DFT results

- cubic dirubidium hexafluoromanganate: LDA total magnetic moment per atom 0.3 μB/atom
- Cl6CrV, free-standing 2D crystal, uniaxially strained in-plane by -1%, normal to a shortest lattice vector: r2SCAN valence band maximum below the vacuum level 6.6 eV
- Co2Ni3Si10 in C2/m, -2% isotropic strain within the (001) plane: PBE a-axis lattice constant 12.38 Å, b lattice parameter 3.732 Å, c-axis length 9.366 Å, density 4.988 g/cm^3, average nearest-neighbor distance 2.296 Å, shortest center-to-vertex distance in the Ni coordination polyhedron 2.312 Å
- Ca2PbZrO6 in Fm-3m, on the lattice of Sr2PbZrO6: PBEsol minimum optical phonon frequency ω_min at the Γ point (imaginary modes negative) -228.6 cm-1
- Fe3CoNi3 in Imm2: PET-OMat-S (machine-learned potential) V/N 11 Å3/atom
- nickelous oxide (NiO), free-standing 2D crystal, uniaxially strained in-plane by -2.4%, normal to a shortest lattice vector: PET-OMat-S (machine-learned potential) ΔE vs. the undeformed cell 3.427 meV atom⁻¹, σ_2D (uniaxial, tensile positive) -1.264 N/m
- CCoMnSe in Pmn2_1: MACE-MPA-0 (machine-learned potential) (remark: without LO-TO splitting) highest phonon wavenumber at q = 0 (without LO–TO splitting) 458 cm-1
- indium(II) selenide (InSe), free-standing 2D crystal, uniaxially strained in-plane by +1.6%, normal to a shortest lattice vector: PBEsol valence band maximum below the vacuum level 6.0 eV
- NiPbPd in P4/nmm, using the PdNiGe cell parameters: WC mean density of states in a window of roughly ±0.2 eV centred on E_F 0.224 states/eV per atom
- rock-salt TaC in Fm-3m: PBEsol V/N 11 Å3/atom; vs experimental value: volume = 11.04 Å³/atom (diffraction)
- rocksalt indium mononitride in Fm-3m: PBEsol density 8.510 g/cm^3, average nearest-neighbor distance 2.325 Å, a-axis lattice constant 4.650 Å, closest interatomic contact involving indium 2.325 Å; vs experimental value: InN (wurtzite, P63mc): density = 6.78 g/cm³
- ordered CoPdSi0.5Ge0.5 in P-6m2: PBEsol (remark: not the ground state) formation energy per atom -0.2 eV/atom
- ordered Hg0.5Cd0.5Se in P3m1, at 2 gigapascals: PBE minimum optical phonon frequency ω_min at the Γ point (imaginary modes negative) 23.10 cm-1
- V4AlC3 MAX phase in P63/mmc, +3% biaxial strain in the (0001) plane: PBE out-of-plane strain ε_⊥ for the (0001) orientation -1.804 %
- ordered MoSe0.25Te1.75 in Pm, +1.5% isotropic strain within the (001) plane: rev-vdW-DF2 average in-plane normal stress (+ tensile, − compressive) 2.226 GPa
- Al2Mo in I4/mmm: PBEsol minimum optical phonon frequency ω_min at the Γ point (imaginary modes negative) 247.7 cm-1
- Co5Rh in Pmm2, using the Ru5Rh cell parameters: PBE average nearest-neighbor distance 2.634 Å, average nearest-neighbor distance at the 12-coordinate Co site 2.689 Å
- ordered Cd0.5Hg0.5BeS2 in P3m1, -0.75% [0001] uniaxial strain: HSE06@PBE theoretical minimum direct band gap 1.981 eV
- ordered GaTe0.25Se0.5S0.25 in P3m1: SevenNet-0+D3(BJ) (machine-learned potential) V/N 25 Å3/atom
- ordered In0.5Ga0.25Al0.25Sb in P-4m2, +3% [001] uniaxial strain: PBEsol theoretical band gap E_g 0.0 eV
- CdSSeSn in P4/mmm, at 4 gigapascals: PBEsol mean density of states in a window of roughly ±0.2 eV centred on E_F 0.187 states/eV per atom, average electron speed at the Fermi level 7.528 10⁵ m/s
- ordered AlSe0.25S0.75 in P-3m1, ordered P-3m1 structure with 0% unlike-atom pairs: r2SCAN (remark: doubtful: it includes the strain energy of another functional's geometry) ΔE vs. P3m1 order -0.081 meV atom⁻¹
- RbKLu2S4 in C2/m: PET-OMat-S (machine-learned potential) V/N 26 Å3/atom
- PtRu5 in P-6m2: MACE-MPA-0 (machine-learned potential) compression modulus 323 GPa